Simulation summary

As measured, SnSe (alpha phase, Pnma) has a band gap of 1.4 eV (few layers, film, 6 layers, 4.2 K, scanning tunneling spectroscopy). Calculations on a sheet of orthorhombic SnSe (Pnma, #62) (4L) with rev-vdW-DF2 yield a theoretical energy band gap of 0.67 eV.

Calculations on RbKH2In2B2P4O18 (P1, #1) with RPBE (remark: doubtful: it includes the strain energy of another functional's geometry) yield a ΔEf of -1.98 eV atom⁻¹.

With GGA-PBE, we obtain for ordered MgS0.75Te0.25 (Amm2, #38) a crystallographic density Dx of 2.603 g cm⁻³, a mean distance to the closest neighbouring atom of 2.509 Å, an a-axis lattice constant of 4.170 Å, a lattice parameter b of 8.361 Å, a unit-cell edge length c of 11.75 Å and a mean interatomic distance between magnesium and its 4 nearest neighbouring atoms of 2.557 Å.

With r²SCAN, we obtain for the alpha-PtTi (001) surface (film 14.5 angstroms in thickness) (remark: doubtful: it includes the strain energy of another functional's geometry) a surface energy σ of 1.89 J/m2.

With PET-MAD-S 1.6 (machine-learned potential), we obtain for ordered Hf0.8Ti0.2N (I4/mmm, #139) a GH of 131.5 GPa, a polycrystalline Young's modulus (Hill) of 331.4 GPa, a C11 of 402.5 GPa, a C12 of 206.4 GPa, a C13 of 96.75 GPa and a C33 of 469.1 GPa.

With GGA-PBE, we obtain for CdTeMoO6 (P-42_1m, #113) an average electron effective mass of 1.54 m_e.

With PET-OMat-S (machine-learned potential), we obtain for a neutral Se vacancy in 2H-WSe2 (P63/mmc) (24-atom cell, W-rich) (remark: doubtful: it includes the strain energy of another functional's geometry) a defect formation enthalpy ΔHf of 2.20 eV.

Calculations on the AlInB2Sb4 (010) surface (Cm, #8) (film 4.0 angstroms in thickness) with PBE+D3(BJ) yield an ionization energy of 5.04 eV.

Calculations on a sheet of rhombohedral Bi2Se3 (3L) with PBEsol+D3 yield an ionization energy of 5.61 eV.

Calculations on the 2H-ScCuO2 (11-20) surface (film 4.9 angstroms in thickness) with GGA-PBE yield an electron affinity of 2.21 eV.

Calculations on the Ca2SbBr (11-20) surface (P-6m2, #187) (film 5.3 angstroms in thickness) with GGA-PBEsol yield a theoretical direct gap Eg,dir of 1.548 eV.

Calculations on the NiPtCo (110) surface (I4mm, #107) (film 9.3 angstroms in thickness) with r²SCAN yield a vacuum work function of 5.03 eV.

Calculations on a sheet of TiZrSe2Te2 (Pm, #6) (2L) with PBE+D3(BJ) yield a cleaving energy of 0.55 J/m2.

Calculations on indium substituting for lead in PbSiC2 (P-4m2, #115) (1/8 substitution) with GGA-PBEsol yield a substitution energy E_sub of -0.54 eV.

Experimentally, SiO2 (amorphous) has an ionisation energy of 9.4 eV. Calculations on the alpha-quartz SiO2 (0001) surface (film 7.3 angstroms in thickness) with TPSS yield an ionization energy of 8.47 eV.

With LDA, we obtain for the hexagonal MoP (11-20) surface (film 8.1 angstroms in thickness) a vacuum work function of 4.97 eV.

With PET-OMAD-S+D3(BJ) (machine-learned potential), we obtain for SnSrS3 (Pnma, #62) a ΔEf of -1.37 eV atom⁻¹.

Calculations on In4Al2P3As3 (Cm) with LDA yield a hole eff. mass (directional harmonic avg.) of 0.132 m_e.

Calculations on a neutral S vacancy in a sheet of WSSe (36-atom cell) with GGA-PBEsol (remark: doubtful) yield an ionization energy of 5.70 eV.

With LDA, we obtain for the (111) surface of L12 PtNi3 (Pm-3m) (4.2 Å film) a magnetic moment per atom of 0.64 μ_B/atom.

With r²SCAN, we obtain for a neutral Ru vacancy in CsCl-type SiRu (Pm-3m) (32-atom cell) a N(E) within ~0.4 eV of EF of 0.188 states/eV per atom.

Calculations on the orthorhombic SnAg3 (100) surface (film 9.6 angstroms in thickness) with GGA-PBE yield a N(E) within ~0.2 eV of EF of 0.271 states/eV per atom.

With PET-MAD-S 1.6 (machine-learned potential), we obtain for Ca4PAsI2 (C2/m, #12) (remark: without LO-TO splitting) a highest optical phonon frequency at Γ of 259 cm⁻¹.

Calculations on arsenic substituting for selenium (next to 3 Mo) in MoTaSe4 (P-6m2, #187) (1/16 substitution) with PBE+D3(BJ) yield an a-axis lattice constant of 3.357 Å, a unit-cell edge length c of 12.48 Å, a ⟨d⟩ from the doped site to its 3 NNs of 2.545 Å and a relative change in mean atomic volume of -1.015 %.

Calculations on Sb substituting for Si in Co2ZrSi2 (I4/mmm) (1 in 10) with SCAN (remark: doubtful: it includes the strain energy of another functional's geometry) yield a substitution energy E_sub of 2.19 eV.

When W (Im-3m) is measured, the mean surface energy is 2.765 J/m². Calculations on the W (110) surface (film 6.8 angstroms in thickness) with optB88-vdW (remark: doubtful: it includes the strain energy of another functional's geometry) yield a surface energy σ of 3.43 J/m2.

With PBE+D3(BJ), we obtain for BiSbTe3 (R3m) a cell volume per atom of 32.6 Å^3/atom.

With PBE+D3, we obtain for Al3GaIn2N6 (P31m, #157) a cell volume per atom of 12.3 Å^3/atom.

Calculations on In2Ni (I4/mcm, #140) with r²SCAN (remark: doubtful) yield a N(E) within ~0.2 eV of EF of 0.413 states/eV per atom.

With HSE06, we obtain for a sheet of GeTe (Ibam) (2 layers) (remark: doubtful: the step to a band edge, which was taken from another method's bands, may not hold here) an ionization energy of 4.99 eV.

With GGA-PBEsol, we obtain for NbLi3S4 (P-43m, #215) a theoretical largest energy gap near the Fermi level of 2.788 eV and a theoretical energy gap between occupied and unoccupied states of 2.788 eV.

As measured, Si0.5Ge0.5 (alloy, amorphous) has an optical gap of 1.43 eV (film, hydrogenated a-Si,Ge:H, about 50 at.% Ge, magnetron sputtered, Tauc plot). Calculations on a neutral silicon-site vacancy (site 3 of 6) in ordered Si0.5Ge0.5 (P1, #1) (24 atoms per supercell) with PBE0 (remark: doubtful: the cell, or its vacuum, may be too small for this result) yield a theoretical largest energy gap near the Fermi level of 1.301 eV and a theoretical energy gap between occupied and unoccupied states of 1.301 eV.